{"formula": "ordered Ge₀.₅Si₀.₅C", "sg": "P-4m2", "case": "under 4 GPa", "xc": "DFT (PBEsol)", "long-wavelength refractive index n_∞ averaged over polarisation directions": 2.738}
{"formula": "L12 Cu₃Pt", "xc": "DFT (r2SCAN)", "a [angstrom]": 3.688, "mass density [g/cm^3]": 12.77, "mean NN distance [angstrom]": 2.608, "shortest distance between platinum and a neighbouring atom [angstrom]": 2.608, "experiment": "a = 3.717 Å (cubic)"}
{"formula": "YVO4", "sg": "I41/amd", "case": "-3% biaxial strain in the (001) plane", "xc": "DFT (PBEsol)", "remark": "without LO-TO splitting", "highest phonon wavenumber at q = 0 (without LO–TO splitting) [cm^-1]": 941, "experiment": "unstrained YVO4 (I41/amd): highest zone-centre phonon = 891 cm⁻¹ (powder, FT-Raman)"}
{"formula": "CdF₆Mo", "sg": "R-3", "xc": "GW (G0W0 from HSE06)", "calculated energy gap [eV]": 4.4}
{"formula": "BiNa₂O₆Ta", "sg": "R3", "xc": "DFT (r2SCAN)", "remark": "without LO-TO splitting", "highest phonon wavenumber at q = 0 (without LO–TO splitting) [cm^-1]": 827}
{"formula": "ordered Sr₀.₈Ba₀.₂S", "sg": "I4/mmm", "xc": "DFT (r2SCAN)", "a [angstrom]": 4.338, "c-axis lattice parameter [angstrom]": 30.60, "mass density [g/cm^3]": 3.737, "mean NN distance [angstrom]": 3.013}
{"formula": "Pt₂RhSn", "sg": "P4/mmm", "xc": "r²SCAN+SOC", "volume [Å³ per atom]": 16}
{"formula": "Ba₂O₆PdZr", "sg": "Fm-3m", "xc": "PET-OMAD-S (machine-learned potential)", "remark": "without LO-TO splitting", "highest phonon wavenumber at q = 0 (without LO–TO splitting) [cm^-1]": 724}
{"formula": "In2GaAl2N5", "sg": "I-4m2", "xc": "SevenNet-l3i5 (machine-learned potential)", "remark": "without LO-TO splitting", "highest phonon wavenumber at q = 0 (without LO–TO splitting) [cm^-1]": 704}
{"formula": "Mg₂Pt₃Sc₂", "sg": "R-3m", "xc": "PET-MAD-S 1.6 (machine-learned potential)", "lowest optical-branch frequency at the BZ center (negative for an imaginary mode) [cm^-1]": 68.31}
{"formula": "ordered Mg₀.₇₅Cd₀.₁₂₅Zn₀.₁₂₅", "sg": "I4/mmm", "xc": "mBEEF", "volume [Å³ per atom]": 21}
{"formula": "TiIrGe", "sg": "P-6m2", "xc": "MS-B86bl", "N(E) within ~0.2 eV of E_F [states/eV per atom]": 0.654, "average v_F [10⁵ m/s]": 4.316}
{"formula": "Pb₃SbY₄Zr₄", "sg": "I4mm", "xc": "HSE12s", "calculated energy gap [eV]": 0.0}
{"formula": "BaRaZrSnO6", "sg": "F-43m", "xc": "MS0", "remark": "doubtful", "direction-averaged hole mass m_h (harmonic mean) [mₑ]": 1.269}
{"formula": "MgO₆RuSi₂", "sg": "C2/m", "xc": "DFT (r2SCAN)", "volume [Å³ per atom]": 11}
{"formula": "At₃Tl₂", "sg": "I4₁/amd", "xc": "PET-MAD-S 1.6 (machine-learned potential)", "elastic tensor component C44 [GPa]": 4.67, "Poisson's ratio (Hill)": 0.356, "longitudinal wave speed c_L in a polycrystal [km s⁻¹]": 1.928, "speed of sound (shear waves, polycrystal) [km s⁻¹]": 0.911, "Debye temperature derived from elastic moduli [K]": 87.02}